optB88-vdW predicts that an In_Sn center in kesterite Cu2ZnSnSe4 (1 in 4) (remark: doubtful: it includes the strain energy of another functional's geometry) has a substitutional energy of -0.33 eV.
In experiments on TiO2 (rutile, P42/mnm), the mean surface energy is 2.2 J/m² (calorimetry). PBEsol predicts that the (100) surface of rutile TiO2 in P42/mnm (6.9 Å film) has a surface energy per unit area of 0.92 J m⁻².
Experimentally, TiAl2 (Cmmm) has a = 3.959, b = 12.094 Å (diffraction, on the paper's own axes). Experimentally, TiAl2 (I41/amd) has a density of 3.512 g/cm³ (X-ray density). PBEsol gives orthorhombic Ti-Al compound TiAl2 in Cmmm a lattice parameter a of 3.905 Å, a lattice constant b of 12.06 Å, a c-axis lattice parameter of 3.973 Å, a density ρ of 3.614 g cm⁻³, a nearest-neighbor distance averaged over all atoms of 2.713 Å and a minimum interatomic distance of 2.699 Å.
PBE+D3(BJ) predicts that a H_i^{0} center in monoclinic Ge2SiC3 in Cm (36-atom cell, from the pure elements) (remark: doubtful: it includes the strain energy of another functional's geometry) has a formation energy of 1.71 eV.